Calculated properties

| formula | space group | method | result | experiment |
|---|---|---|---|---|
| Zr2MnFe | P4/mmm, No. 123 | r2SCAN | lightness (L*) 74; CIELAB a* (+ red, − green) 1; b* value -1; metric chroma C*ab 2 | - |
| ZnGa3Al | P-1 | r2SCAN | Vzz(Zn) -3.09 ×10²¹ V/m²; asymmetry parameter η of the Zn EFG tensor 0.53; Zn NQCC (absolute value) 9.13 MHz; highest NQR transition frequency for Zn 2.61 MHz; Vzz(Al) -1.75 ×10²¹ V/m²; asymmetry parameter η of the Al EFG tensor 0.22 | - |
| UNi2P2 | I4/mmm, No. 139 | r2SCAN | shear elastic modulus 57.7 GPa; Young's modulus E 151 GPa; Poisson's ratio 0.31; theoretical density 9.66 g/cm3; bulk modulus 128 GPa; universal elastic anisotropy index 1.5 | - |
| Ca3ZnMnO6 | R-3c, No. 167 | r²SCAN+U | TN 16 K; mean-field critical temperature 25 K; Weiss temperature -20 K; magnon energy bandwidth 4.6 meV; maximum spin-wave velocity 2.7 km/s; lowest spin-wave speed c_min 1.3 km/s | Néel temperature 25 K (by susceptibility and heat capacity, on a polycrystal), Curie-Weiss temperature -47 K (from a Curie–Weiss fit), highest magnon energy 5 meV (roughly, at 5 K, by inelastic neutron scattering, on a powder) |
| Sr3Pd4Ge2 | C2/m, No. 12 | r2SCAN | lightness (L*) 75; CIELAB a* (+ red, − green) 0.00; b* value 6; metric chroma C*ab 6 | - |
| Nb2WSe6 | C2/m, No. 12 | r²SCAN+rVV10 | intraband plasma frequency 1.69 eV; Fermi velocity vF (rms) 2.87 ×10⁵ m/s; electrical resistivity times electron MFP 53.9 ×10⁻¹⁶ Ω m²; smallest principal plasma frequency 0.93 eV; ħω_p (max) 2.46 eV; resistivity × MFP along the best axis 27.8 ×10⁻¹⁶ Ω m² | - |
| ordered RhIn0.75Ga0.25 | P4/mmm, No. 123 | r2SCAN | Rh 4d electron count per atom (filled states) 8.5; occupied Rh 4d band centre relative to EF -2.54 eV; In 5s electron count per atom (filled states) 0.9; occupied In 5s band centre relative to EF -7.01 eV; In 5p electron count per atom (filled states) 2.0; occupied In 5p band centre relative to EF -4.24 eV | - |
| Cr4Mn2Ga3N3 | C2/c | r2SCAN | maximum integrated spin magnetization within an atomic sphere 3.39 Bohr magnetons; total energy of the lowest non-AM ordering minus that of the lowest AM ordering -144 meV per magnetic atom | - |
| TiMnRh6 | P4/mmm | r2SCAN | intraband plasma frequency 4.18 eV; Fermi velocity vF (rms) 3.31 ×10⁵ m/s; electrical resistivity times electron MFP 10.3 ×10⁻¹⁶ Ω m²; smallest principal plasma frequency 4.08 eV; ħω_p (max) 4.37 eV; resistivity × MFP along the best axis 9.37 ×10⁻¹⁶ Ω m² | - |
| Sc2TiRu2 | Cmmm, No. 65 | r2SCAN | Re εr at 633 nm wavelength 9.4; imaginary part of the dielectric constant at a wavelength of 633 nm 28 | - |
| FeCoB | Fmmm, No. 69 | r2SCAN | shear elastic modulus 148 GPa; Young's modulus E 374 GPa; Poisson's ratio 0.26; theoretical density 7.87 g/cm3; bulk modulus 263 GPa; universal elastic anisotropy index 0.06 | - |
| Hf2ZrIr9 | P4/mmm, No. 123 | r2SCAN | shear elastic modulus 167 GPa; Young's modulus E 421 GPa; Poisson's ratio 0.26; theoretical density 19.6 g/cm3; bulk modulus 297 GPa; universal elastic anisotropy index 0.59 | - |
| ZrTi3Mn2 | P4/mmm | r²SCAN+SOC | magnetic anisotropy constant K -0.13 MJ/m³; E_MCA -0.037 meV per magnetic atom; μ₀M_spin 0.06 T | - |
| CaIrGaSn | Cmc21 | r2SCAN | density of states at the Fermi level with spin-orbit coupling 0.41 per eV per atom | - |
| Co8Au | I4/mmm, No. 139 | r2SCAN | absorptive part of the interband relative permittivity at 3 eV 13; absorptive part of the interband relative permittivity at 5 eV 4.4 | - |
| Nd3Ni6Ga2 | Im-3m, No. 229 | r2SCAN | Nd 5d contribution to N(EF) in states per eV per Nd atom 0.90; Ni 3d contribution to N(EF) in states per eV per Ni atom 0.49; Ga 4s contribution to N(EF) in states per eV per Ga atom 0.034; Ga 4p contribution to N(EF) in states per eV per Ga atom 0.82 | - |